Computed values

Calculations on rhombohedral RbUF₆ (space group R3̄) with LDA+U (remark: doubtful) yield a frequency of the lowest Γ-point optical mode (negative values denote imaginary frequencies) of 85.55 cm^-1.
With r²SCAN+rVV10, we obtain for monoclinic Ta₂RhTe₆ (space group C2/m) a cell volume per atom of 26.6 Å³/atom.
With PET-MAD-S 1.6 (machine-learned potential), we obtain for tetragonal TaW₄Cr₄ (space group I4/mmm) (at 6 GPa) a cell volume per atom of 13.9 Å³/atom.
Calculations on monoclinic HfZrTi₂C₂N₂ (space group C2/m) with SevenNet-0 (machine-learned potential) yield a ΔHf of -1.31 eV atom⁻¹.
With r²SCAN+D3(BJ), we obtain for trigonal Hf₃S₄Te₂ (space group P3m1) a cell volume per atom of 24.9 Å³/atom.
Calculations on tetragonal GaScB₂N₄ (space group I4̄m2) with DFT-PBEsol yield a frequency of the lowest Γ-point optical mode (negative values denote imaginary frequencies) of -462.5 cm^-1.
With DFT-r2SCAN, we obtain for hexagonal Os₆BSi₂ (space group P6̄2m) (in the unit cell of Fe₆BSi₂) an average nearest-neighbor distance of 2.252 angstrom and an average first-shell bond length around the Os site of 2.521 angstrom.
With GFN1-xTB (tight binding), we obtain for tetragonal SiGe₄C₃ (space group I4̄2m) (+4.5% (100) biaxial strain) a cell volume per atom of 15.8 Å³/atom.
Calculations on rhombohedral Pb₂ScBiO₆ (space group R3̄) (ε_[0001] = -0.75%, uniaxial) with DFT-HSE06 (remark: doubtful) yield a directionally averaged hole effective mass (harmonic mean) of 1.138 m_0.
With DFT-HSE06, we obtain for trigonal InAl₅As₃P₃ (space group P3m1) (ε_[112̄0] = -1.5%, uniaxial) a unit-cell edge length a of 3.985 angstrom, a c of 19.64 angstrom, a density of 3.523 g/cm^3, an average nearest-neighbor distance of 2.406 angstrom, a shortest In–neighbor distance in the first coordination shell of 2.537 angstrom and a longest In–neighbour distance in the first coordination sphere of 2.620 angstrom.
With DFT-PBEsol, we obtain for orthorhombic BaCu₂GeS₄ (space group I222) (remark: without LO-TO splitting) a highest phonon wavenumber at q = 0 (without LO–TO splitting) of 376 cm^-1.
With r²SCAN+rVV10, we obtain for monoclinic ordered Zn₀.₅Hg₀.₅S (space group P2₁/m) a calculated energy gap of 1.12 eV.
Calculations on monoclinic NbPtSe₃Te (space group Cm) with PET-OMAD-S (machine-learned potential) (remark: doubtful: it includes the strain energy of another functional's geometry) yield a ΔHf of -0.51 eV atom⁻¹.
With DFT-PBEsol, we obtain for monoclinic NaMg₂AlSeS₃ (space group Cm) (+2% (010) biaxial strain) (remark: doubtful) a directionally averaged hole effective mass (harmonic mean) of 1.634 m_0.
With optB88-vdW, we obtain for AgGeSeF (space group P4/nmm) a cell volume per atom of 18.3 Å³/atom.
With DFT-HSE06, we obtain for monoclinic AgInOS (space group P2₁/c) (in the unit cell of AgGaOS) a calculated Eg^dir of 1.318 eV and a median of the energy distribution of optical transitions of 5.655 eV.
Calculations on orthorhombic In₃As₂Sb (space group Immm) (+1% (001) biaxial strain) with DFT-HSE06 yield a calculated energy gap of 0.00 eV.
Calculations on wurtzite MgTe (ε_[112̄0] = -3%, uniaxial) with DFT-r2SCAN yield a calculated Eg^dir of 3.049 eV. Measurements on unstrained MgTe (β, wurtzite, P63mc) find a band gap of 3.49 eV (direct).
Calculations on hexagonal Ba₂NiSi₃ (space group P6̄2m) with DFT-r2SCAN yield a unit-cell edge length a of 11.43 angstrom, a c of 3.884 angstrom, a density of 4.734 g/cm^3 and an average nearest-neighbor distance of 2.730 angstrom. In the lab, it shows a = 11.392, c = 3.938 Å (293 K).
Calculations on monoclinic Ga₂Al₂P₃Sb (space group Cm) with MACE-MPA-0+D3(BJ) (machine-learned potential) yield a Debye temperature ΘD from the average sound velocity of 370.6 K.
With DFT-PBEsol, we obtain for monoclinic FePt₄Ni₂Pd (space group Pm) a magnetic moment of 0.73 μB per atom.
Calculations on GdCuO2 (space group R-3m) with SOGGA11 yield a G_Hill of 31.47 GPa, a Young's modulus (Voigt–Reuss–Hill average) of 85.35 GPa, a C11 of 148.3 GPa, a C12 of 55.88 GPa, a C13 of 70.63 GPa and a C33 of 219.7 GPa.
Calculations on rhombohedral Ca₂Cu₃As (space group R3̄m) with WC yield a density of states N(E) averaged over approximately EF ± 0.2 eV of 0.546 states/eV per atom.
Calculations on orthorhombic MgCu₂O₃ (space group Cmmm) with MACE-MPA-0 (machine-learned potential) yield a ΔHf of -1.22 eV atom⁻¹.